First-principles data

rhombohedral InNSn$_{2}$ [R3m, rhombohedral] by MACE-MPA-0 (machine-learned potential) → volume 22.3 Å³ per atom
cubic AsAu$_{3}$Se$_{4}$ [P$\bar{4}$3m, cubic] by LDA → volume 21.1 Å³ per atom
InCoF6 [R-3] by PBEsol → volume 13.4 Å³ per atom
rhombohedral Ga$_{2}$P$_{2}$Sr [R$\bar{3}$m, rhombohedral] by PET-OMat-S (machine-learned potential) → volume 22.9 Å³ per atom
tetragonal Ba$_{3}$O$_{7}$Ti$_{2}$ [I4/mmm, tetragonal] by PBEsol → volume 14.0 Å³ per atom
orthorhombic Au$_{2}$Se$_{3}$Si [Cmc2$_{1}$, orthorhombic] by r²SCAN+D3(BJ) → volume 25.0 Å³ per atom
orthorhombic Co$_{3}$NiV$_{2}$ [Cmmm, orthorhombic], P = 2.5 GPa by HSE06 → volume 10.7 Å³ per atom
tetragonal LiAlSiSe₄ [I4̄] by r²SCAN+D3(BJ)+SOC → volume 23.5 Å³ per atom
tetragonal CoRuSc$_{2}$ [P4/mmm, tetragonal] by HSE06 → volume 15.6 Å³ per atom
YBO3 [Pnma] by PBEsol (remark: doubtful: it relaxed to a cell whose proportions differ from the given one's by over 8%) → volume 10.6 Å³ per atom; vs measured: YBO3 (Cmcm): volume 10.89 Å³/atom (diffraction)
orthorhombic BaS$_{2}$ [Immm, orthorhombic] by MACE-MPA-0+D3(BJ) (machine-learned potential) → volume 30.5 Å³ per atom; vs measured: BaS2 (C2/c): volume 29.04 Å³/atom (diffraction)
rhombohedral C$_{2}$Nb$_{2}$Ti [R$\bar{3}$m, rhombohedral] by BEEF-vdW → volume 12.6 Å³ per atom
Y3Sc5O4 [C2] by MACE-MPA-0 (machine-learned potential) → volume 17.4 Å³ per atom
Mn2Ge [P63/mmc] by MACE-MPA-0 (machine-learned potential) → volume 13.0 Å³ per atom
orthorhombic CaHN [Pnma, orthorhombic] by optB86b-vdW → volume 11.1 Å³ per atom
trigonal Pb$_{3}$SeTe$_{2}$ [P$\bar{3}$m1, trigonal] by HISS → volume 32.5 Å³ per atom
Ca2LaCu [P4mm] by PBEsol → volume 30.5 Å³ per atom
Li8Al [I4/mmm] by SevenNet-l3i5 (machine-learned potential) (remark: doubtful: it relaxed to a cell whose proportions differ from the given one's by over 8%) → volume 18.3 Å³ per atom
tetragonal AgPd$_{2}$W [P4/mmm, tetragonal], ε$_{biax}$ = +0.75% in the (001) plane by r2SCAN → volume 15.6 Å³ per atom
monoclinic SSe$_{2}$TeZr$_{2}$ [Pm, monoclinic], uniaxial [001] strain of +1.6% by rVV10 → volume 27.4 Å³ per atom
zinc-blende SeZn [F$\bar{4}$3m, cubic], uniaxial [110] strain of +1% by PBEsol → volume 22.5 Å³ per atom; vs measured: unstrained SeZn (F-43m): volume 22.76 Å³/atom (diffraction)
orthorhombic AgIn [Amm2, orthorhombic] by HSE06 → volume 22.4 Å³ per atom
HfTiCu [P4/nmm] by PBEsol → volume 16.4 Å³ per atom
Pd2InSn [P4/mmm] by r2SCAN → volume 17.9 Å³ per atom
NiAs-type SeTi [P6$_{3}$/mmc, hexagonal], ε$_{biax}$ = +2% in the (11$\bar{2}$0) plane by r²SCAN+rVV10 → volume 17.4 Å³ per atom; vs measured: unstrained SeTi (P63/mmc): volume 17.06 Å³/atom (diffraction)
monoclinic CdCu$_{2}$SeSnTe$_{3}$ [Cm, monoclinic], uniaxial [010] strain of +3% by N12 → volume 28.7 Å³ per atom
In3GaP2As2 [P3m1] by PBEsol → volume 25.4 Å³ per atom
tetragonal Al$_{2}$GeSe [I$\bar{4}$2d, tetragonal] by r²SCAN+rVV10 → volume 23.5 Å³ per atom
orthorhombic AsSr [Immm, orthorhombic] by optB88-vdW → volume 33.0 Å³ per atom
hexagonal CsNdS$_{2}$ [P6$_{3}$/mmc, hexagonal], P = 2 GPa by SOGGA → volume 27.9 Å³ per atom
hexagonal InN$_{2}$STi$_{4}$ [P$\bar{6}$m2, hexagonal] by r²SCAN+rVV10 → volume 13.1 Å³ per atom
tetragonal GaNi$_{2}$Pd [P4/mmm, tetragonal] by PBEsol → volume 12.2 Å³ per atom